DFT-LDA gives delafossite AgGaO₂ (R3̄m) an elastic constant C33 of 489 GPa, an elastic constant C44 of 18.4 GPa and an elastic constant C66 of 84.5 GPa.

r2SCAN+D3 predicts that Cs₂W₃O₉(TeO₃) (P6₃) has an energy of formation of -2.2 eV per atom.

DFT (PBEsol) gives Tl2SnS3 (C2/m) a calculated band gap of 0.6 eV. In the lab, it shows a band gap of 1.44 eV (monoclinic).

r2SCANh predicts that tetragonal CsO2 (I4/mmm) has a calculated least direct gap of 1.94 eV.

vdW-DF-cx gives hcp Hf a lattice constant a of 3.159 Å and a lattice constant c of 4.999 Å. In experiments on Hf (P63/mmc), a = 3.195, c = 5.051 Å.

B3LYP gives Zn2P2S6 (C2/m) (on the r2SCAN+rVV10 structure) (remark: it relaxed far from the starting structure) a calculated band gap of 3.5 eV. When it is measured, the band gap is 3.4 eV.

r2SCAN+D4 gives LuNiSi₃ (Cmmm) an energy of formation of -0.7 eV per atom.

PBE0 gives cubic CdS (F4̄3m) a volume of 25 Å³ per atom. In the lab, it shows a volume of 24.81 Å³/atom (diffraction).

PBE0 gives cotunnite-type SrH2 (Pnma) a calculated least direct gap of 5.64 eV.

DD-RSH-CAM with spin-orbit coupling predicts that LaSbS2Br2 (P21/c) (on the r2SCAN+rVV10 structure) has a calculated least direct gap of 3.49 eV.

DFT-LDA gives PbCuAsS₃ (Pmn2₁) a volume of 21 Å³ per atom. In the lab, it shows a volume of 22.49 Å³/atom (diffraction).

r2SCAN0 gives KCu₃S₂ (C2/m) an energy of formation of -0.7 eV per atom.